Simulation summary

When Ta2NbWO6 [#146] is calculated with r²SCAN (remark: without LO-TO splitting), the top zone-centre optical mode is 598 cm^-1.

When lutetium digermanate (Lu2Ge2O7) [#12] (with the lattice vectors of Sc2Ge2O7) is calculated with HSE, the calculated E_gap is 6.21 eV.

When Sn3Si6C [#44] is calculated with r²SCAN, the lattice parameter a is 3.908 Å, the cell length b is 3.931 Å, the unit cell dimension c is 28.36 Å, the theoretical density is 4.091 g/cm3, the average nearest-neighbor distance ⟨dNN⟩ is 2.345 Å and the shortest bond length from Sn to its first coordination sphere is 2.302 Å.

When CoO [Cmc21] is calculated with r²SCAN (remark: doubtful: it relaxed to a cell whose proportions differ from the given one's by over 8%), the mean atomic volume is 11.5 Å³/atom. Measurements on CoO (Fm-3m) find a volume of 9.71 Å³/atom (diffraction).

We ran GGA-PBEsol on InGaAsP [#9] and found that its calculated E_gap is 0.49 eV.

When HgZnSn2P4 [#82] is calculated with HSEsol, the mean atomic volume is 23.4 Å³/atom.

We ran GGA-PBEsol on MgCu2SiS4 [#31] (ε_biax = -3.6% in the (010) plane) and found that its minimum optical phonon frequency ω_min at the Γ point (imaginary modes negative) is 50.40 cm^-1, its ⟨ε∞⟩ is 7.032 and its n_avg (long-wavelength limit, mean over directions) is 2.652.

When Ca2ZnWO6 [#87] is calculated with GGA-PBEsol, the minimum optical phonon frequency ω_min at the Γ point (imaginary modes negative) is -141.9 cm^-1, the ⟨ε∞⟩ is 4.974 and the n_avg (long-wavelength limit, mean over directions) is 2.230.